HSEsol predicts that tetragonal BaFeO10Si4 (P4/ncc, tetragonal) has a formation energy per atom of -2.89 eV atom⁻¹. r2SCAN-L gives AgAlTe2 (I-42d) a formation energy per atom of -0.42 eV atom⁻¹. r2SCANh gives monoclinic Ga2MgS4 (C2/c, monoclinic) a formation energy per atom of -1.11 eV atom⁻¹. PET-OMATPES (a learned potential that was trained on r2SCAN), at its own relaxed structure and not DFT's predicts that hexagonal Cu2La (P6/mmm, hexagonal) has a formation energy per atom of -0.21 eV atom⁻¹. rVV10 gives PbCl2-type S2Th a formation energy per atom of -2.12 eV atom⁻¹. Experiment gives it a formation enthalpy of -149.3 kcal/mol (298 K, emf). rVV10 predicts that orthorhombic O7Re2 (P2_12_12_1, orthorhombic) has a formation energy per atom of -1.69 eV atom⁻¹. As measured, it has a formation enthalpy of -297.5 kcal/mol (298 K). revPBE+D3 gives pyrite-type RhSe2 a formation energy per atom of -0.46 eV atom⁻¹. vdW-DF2 gives orthorhombic Ba3Cs2O14P4 (P2_12_12_1, orthorhombic) a formation energy per atom of -2.76 eV atom⁻¹. r2SCAN+rVV10 gives beta-pyrochlore CsO6Os2 a formation energy per atom of -1.40 eV atom⁻¹. vdW-DF2 gives monoclinic ClNbO8Pb2Se2 (P2_1, monoclinic) a formation energy per atom of -1.65 eV atom⁻¹. r2SCAN0 gives rhombohedral LuNaS2 (R-3m, rhombohedral) a formation energy per atom of -2.19 eV atom⁻¹. r2SCAN+D3 gives monoclinic Cl3Er (C2/m, monoclinic) a formation energy per atom of -2.68 eV atom⁻¹. In experiments on Cl3Er (C2/m), the formation enthalpy is -229.1 kcal/mol (298 K). HSEsol predicts that monoclinic HKO (P2_1/c, monoclinic) has a formation energy per atom of -1.40 eV atom⁻¹. As measured, HKO (monoclinic, P21/m) has a formation enthalpy of -424.7 kJ/mol (298.15 K). HSE06+D3 gives cubic B6Ce (Pm-3m, cubic) a formation energy per atom of -0.62 eV atom⁻¹. Experimentally, it has a formation enthalpy of -351.46 kJ/mol (298 K). r2SCAN0 gives cubic Co2SiTi (Fm-3m, cubic) a formation energy per atom of -0.72 eV atom⁻¹. In the lab, Co2SiTi (Fm-3m) shows a formation enthalpy of -245 kJ/mol (give or take 0.018, at 298 K, by direct synthesis calorimetry). revPBE gives Tm2S3 (Ia-3) a formation energy per atom of -2.04 eV atom⁻¹. rev-vdW-DF2 gives ZnWO4 (P2/c) a formation energy per atom of -2.08 eV atom⁻¹. In experiments on ZnWO4 (P2/c), the formation enthalpy is -1273.8 kJ/mol (monoclinic, 298 K). optB88-vdW predicts that cubic Rh2Sm (Fd-3m, cubic) has a formation energy per atom of -0.73 eV atom⁻¹. Measurements on it find a formation enthalpy of -197 kJ/mol (by direct synthesis calorimetry). PBEsol gives monoclinic MoO7SeZn2 (P2_1, monoclinic) a formation energy per atom of -1.52 eV atom⁻¹. vdW-DF3-opt2 gives monoclinic AuI3Rb (C2/m, monoclinic) a formation energy per atom of -0.66 eV atom⁻¹. revTPSS predicts that cubic HfRh (Pm-3m, cubic) has a formation energy per atom of -0.82 eV atom⁻¹. Measurements on HfRh (Pm-3m) find a formation enthalpy of -191.6 kJ/mol (experimental value quoted from Topor and Kleppa). MS2 gives rocksalt BaTe (Fm-3m, cubic) a formation energy per atom of -1.92 eV atom⁻¹. When it is measured, the formation enthalpy is -269.6 kJ/mol. vdW-DF2 predicts that orthorhombic FeSi2 (Cmce, orthorhombic) has a formation energy per atom of -0.08 eV atom⁻¹. Experimentally, it has a formation enthalpy of -18.6 kcal/mol, or -0.269 eV/atom (298 K). PBE+D3 predicts that monoclinic B3Ba6S12Sb (P2_1/c, monoclinic) has a formation energy per atom of -1.49 eV atom⁻¹. HSE06+D3 gives pseudobrookite-type MgO5Ti2 a formation energy per atom of -3.16 eV atom⁻¹. Experimentally, MgO5Ti2 (Cmcm) has a formation enthalpy of -2509.3 kJ/mol (298 K, solution calorimetry). RPBE gives SbTeI (C2/m) (remark: it relaxed far from the starting structure) a formation energy per atom of -0.25 eV atom⁻¹. As measured, it has a formation enthalpy of -55.9 kJ/mol (at 298 K, by electromotive force measurements). PBEsol gives spinel CdIn2O4 (Fd-3m, cubic) a formation energy per atom of -1.51 eV atom⁻¹. OFR2 gives inverse Heusler CoFe2Ga a formation energy per atom of -0.15 eV atom⁻¹. revPBE+D3 predicts that orthorhombic FeKO2 (Pbca, orthorhombic) has a formation energy per atom of -1.51 eV atom⁻¹. Experiment gives it a formation enthalpy of -691 kJ/mol, or -1.79 eV/atom (298 K, thermochemical tables). PBEsol gives MgO (Fm-3m) a formation energy per atom of -2.77 eV atom⁻¹. Measurements on it find a formation enthalpy of -601.7 kJ/mol (periclase, 298 K, coarse crystals). r2SCAN+D4 predicts that trigonal Cd2Sb2Sr (P-3m1, trigonal) has a formation energy per atom of -0.65 eV atom⁻¹. PBE0 gives cubic Bi12O20Ti (I23, cubic) a formation energy per atom of -1.33 eV atom⁻¹.